Computed values

Compound & Space group & Case & Theory & Calculated energy band gap [eV] & measured \\
\hline
L21 Zn$_2$AuCu & - & - & GGA-PBEsol & 0.00 & - \\
β-Si$_3$N$_4$ (0001) & No. 176 & slab thickness = 4.4 Å & PBE0@PBE & 3.35 & bulk Si3N4 (Fd-3m): band gap = 4.85 eV (powder, soft X-ray emission and absorption) \\
TaVH & Cm & (010) surface, 8.0 Å film & WC & 0.00 & - \\
SiO2 & P6422 & - & HSE06@PBE & 7.36 & SiO2 (phase not stated): band gap = 9.0 eV (300 K) \\
ordered In$_{0.5}$Ga$_{0.5}$S & No. 160 & isolated sheet, 1-layer slab & LDA & 2.02 & - \\
Ni$_3$Pt$_2$ & - & (100) surface slab, roughly 8 Å in thickness, a {211} face of the cubic parent, outermost platinum substituted with gold & GGA-PBEsol & 0.00 & - \\
SnCu$_2$S$_3$ (010) & No. 9 & slab thickness = 11.4 Å & HSE & 0.97 & - \\
ordered PtSe$_{0.25}$S$_{1.25}$Te$_{0.5}$ & - & isolated sheet & HSEsol & 0.68 & - \\